As measured, unstrained MnSi (B20 cubic, P213) has a highest zone-centre phonon of 450.9 cm⁻¹ (single crystal, 40 K, inelastic neutron scattering). Calculations on MnSi (space group P2_13) (in the RhSi lattice) with MACE-MPA-0 (machine-learned potential) (remark: without LO-TO splitting) yield a highest Γ-point phonon frequency of 364 cm-1.
Calculations on InGa3AlP5 (space group R3m) with PET-OMat-S (machine-learned potential) (remark: without LO-TO splitting) yield a highest Γ-point phonon frequency of 441 cm-1.
With PET-OMat-S (machine-learned potential), we obtain for a 2D sheet of GaTe (biaxially strained in plane by -0.75%) (remark: without LO-TO splitting) a highest Γ-point phonon frequency of 271 cm-1.
Calculations on Cd2HgS3 (space group I-4m2) (+1% biaxial strain in the (001) plane) with Stillinger-Weber (force field) (remark: without LO-TO splitting) yield a highest Γ-point phonon frequency of 375 cm-1.
With PET-OMat-S (machine-learned potential), we obtain for PbSnSeTe (space group R3m) (remark: without LO-TO splitting) a highest Γ-point phonon frequency of 129 cm-1.
In experiments on ScN (Fm-3m), the highest zone-centre phonon is 340.7 cm⁻¹ (film, spectroscopic ellipsometry). With BLYP, we obtain for cubic ScN (ε_biax = -3% in the (001) plane) (remark: without LO-TO splitting) a highest Γ-point phonon frequency of 349 cm-1.
Calculations on ordered Hf0.5Zr0.5O2 (space group P-4m2) ((001) in-plane biaxial strain of +2.4%, no out-of-plane cell relaxation) with PBEsol (remark: without LO-TO splitting) yield a highest Γ-point phonon frequency of 625 cm-1.
With PBEsol, we obtain for D019 Mg0.25Cd0.75 (remark: without LO-TO splitting) a highest Γ-point phonon frequency of 230 cm-1.
Calculations on SnSiN2O (space group Cc) with SevenNet-0+D3(BJ) (machine-learned potential) (remark: without LO-TO splitting) yield a highest Γ-point phonon frequency of 943 cm-1.
With MACE-MPA-0 (machine-learned potential), we obtain for SrBaRhO4 (space group I4mm) (remark: without LO-TO splitting) a highest Γ-point phonon frequency of 482 cm-1.
Calculations on ZrCdO3 (space group R3c) with PBEsol (remark: without LO-TO splitting) yield a highest Γ-point phonon frequency of 743 cm-1.
With MACE-MPA-0 (machine-learned potential), we obtain for ordered LiTa0.5Nb0.5O3 (space group R-3) (remark: without LO-TO splitting) a highest Γ-point phonon frequency of 883 cm-1.
In the lab, ZrO2 (P42/nmc) shows a highest zone-centre phonon of 648 cm⁻¹ (tetragonal, powder, Raman spectroscopy). Calculations on ZrO2 (space group P42/nmc) with PBE (remark: without LO-TO splitting) yield a highest Γ-point phonon frequency of 620 cm-1.
With r2SCAN, we obtain for InBPAs (space group Pmm2) (remark: without LO-TO splitting) a highest Γ-point phonon frequency of 614 cm-1.
With Stillinger-Weber (force field), we obtain for CdZnSeTe (space group Pmm2) (-2.4% biaxial strain in the (100) plane) (remark: without LO-TO splitting) a highest Γ-point phonon frequency of 302 cm-1.
Measurements on Ge (Fd-3m) find a highest zone-centre phonon of 301 cm⁻¹ (Raman spectroscopy). With RPBE, we obtain for Ge (remark: without LO-TO splitting) a highest Γ-point phonon frequency of 268 cm-1.
Calculations on fluorite-type Ga2Pt with SevenNet-0 (machine-learned potential) (remark: without LO-TO splitting) yield a highest Γ-point phonon frequency of 135 cm-1.
Calculations on antifluorite PbMg2 (ε_biax = -1.5% in the (001) plane) with PBEsol (remark: without LO-TO splitting) yield a highest Γ-point phonon frequency of 234 cm-1.
Calculations on MgTlH3 (space group Pm-3m) (+3% biaxial strain in the (110) plane) with PBE (remark: without LO-TO splitting) yield a highest Γ-point phonon frequency of 1071 cm-1.
Calculations on TiN (under uniaxial strain of -1.5% in the [001] direction) with PET-OMat-S (machine-learned potential) (remark: without LO-TO splitting) yield a highest Γ-point phonon frequency of 527 cm-1.
With PET-OMat-S (machine-learned potential), we obtain for a sheet of MoS2 (remark: without LO-TO splitting) a highest Γ-point phonon frequency of 460 cm-1.
With PBEsol, we obtain for Al2Ir (space group P4/mmm) (under uniaxial strain of +0.5% in the [110] direction) (remark: without LO-TO splitting) a highest Γ-point phonon frequency of 381 cm-1.
Calculations on L12 Pd3La with PBE (remark: without LO-TO splitting) yield a highest Γ-point phonon frequency of 153 cm-1.
With PBEsol, we obtain for ordered Zr0.25Ti0.75Si (space group Pmmm) (remark: without LO-TO splitting) a highest Γ-point phonon frequency of 388 cm-1.